Measurements on VO2 (P42/mnm) find a volume of 9.77 Å³/atom (diffraction).
Q: What does r²SCAN give for VO2(R)?
A: The volume is 9.7 Å³ per atom.

As measured, Ta2O5 (Amm2) at ambient pressure has a band gap of 4.0 eV (powder, diffuse reflectance).
Task: estimate the B3PW91 result for orthorhombic Ta2O5 (Cmmm, no. 65) (under an applied pressure of 1.5 GPa).
Answer: calculated smallest direct gap 4.468 eV

Q: What does MS-PBEl give for trigonal CaIrRhO6 (P312, no. 149)?
A: The calculated band gap is 0.00 eV.

Task: estimate the TM result for trigonal RbCdIrCl6 (P312, no. 149) (remark: doubtful).
Answer: hole mass (harmonic mean over directions) 2.924 m_e